First-principles data

LDA predicts that TlO4Cl [F-43m] (+1.5% biaxial strain in the (110) plane) has a volume of 16.8 Å³ per atom. In experiments on unstrained TlO4Cl (F-43m), the volume is 18.36 Å³/atom (diffraction).

SevenNet-0 (machine-learned potential) gives MoAs [I41md, #109] a volume of 16.4 Å³ per atom.

PBEsol predicts that WReO6 [P4/mmm, #123] (started as P4/mmm) has a volume of 13.6 Å³ per atom.

PBEsol predicts that Na3BaLuSe4 [P-43m] (+1% uniaxial strain along [001]) has a volume of 32.7 Å³ per atom.

PBEsol gives CoNi3Ge4 [Pm, #6] (-3.6% biaxial strain in the (001) plane) a volume of 12.6 Å³ per atom.

PBE gives Ni4GeSi3 [R3, #146] a volume of 12.0 Å³ per atom.

PBEsol predicts that Ir3NiSi4 [R3, #146] has a volume of 12.7 Å³ per atom.

PBE+D3(BJ) predicts that tetragonal LiBO2 (-1.5% uniaxial strain along [001]) has a volume of 7.2 Å³ per atom. Experimentally, unstrained LiBO2 (P21/c) has a volume of 9.26 Å³/atom (diffraction).

PBE predicts that Sc2InN3 [P-3m1, #164] has a volume of 11.9 Å³ per atom.

PET-MAD-S 1.6 (machine-learned potential) predicts that SnSiGe2 [R3m, #160] (-2.4% uniaxial strain along [0001]) has a volume of 24.7 Å³ per atom.

PBEsol predicts that alpha-Cd3TeO6 (+3% biaxial strain in the (010) plane) has a volume of 13.0 Å³ per atom.

PBEsol predicts that SrBiO2I [Cmcm, #63] (-1% uniaxial strain along [100]) has a volume of 22.4 Å³ per atom. As measured, unstrained SrBiO2I (Cmcm) has a volume of 22.80 Å³/atom (diffraction).

PET-OMAD-S (machine-learned potential) gives Ti2HfMoC4 [C2/m, #12] (+1.2% uniaxial strain along [010]) a volume of 10.6 Å³ per atom.

PET-OMat-S+D3(BJ) (machine-learned potential) gives SnZr3SSe7 [P3m1, #156] a volume of 24.4 Å³ per atom.

vdW-DF-cx predicts that h-BN [P63/mmc, #194] (+2.4% biaxial strain in the (0001) plane) has a volume of 9.1 Å³ per atom. Experiment gives unstrained BN (P63/mmc) a volume of 9.04 Å³/atom (diffraction).

PBEsol gives RuSn2 [I4/mcm] (at 20 GPa) a volume of 17.2 Å³ per atom. When RuSn2 (I4/mcm) at ambient pressure is measured, the volume is 19.37 Å³/atom (diffraction).

revPBE predicts that Ag has a volume of 18.6 Å³ per atom. Experiment gives Ag (Fm-3m) a volume of 16.87 Å³/atom (diffraction).

revTPSS predicts that Pb2ZrTiO6 [P4mm, #99] has a volume of 13.6 Å³ per atom.

GFN1-xTB (tight binding) predicts that SnSi3CGe3 [Cm, #8] (+1.5% uniaxial strain along [010]) has a volume of 20.3 Å³ per atom.

r2SCAN gives Cs2CdPbBr6 [P4/mmm, #123] a volume of 38.2 Å³ per atom.

PBE gives HfSi [Cmmm, #65] a volume of 17.8 Å³ per atom. Measurements on HfSi (Pnma) find a volume of 16.97 Å³/atom (diffraction).

WC gives Ta [Im-3m, #229] (+1.5% biaxial strain in the (001) plane) a volume of 18.0 Å³ per atom. In experiments on unstrained Ta (Im-3m), the volume is 18.06 Å³/atom (diffraction).

PBE+U predicts that Gd3Ga2Al10 [Imm2, #44] has a volume of 20.3 Å³ per atom.

PBEsol gives Pt4S7Te [R3m, #160] a volume of 21.4 Å³ per atom.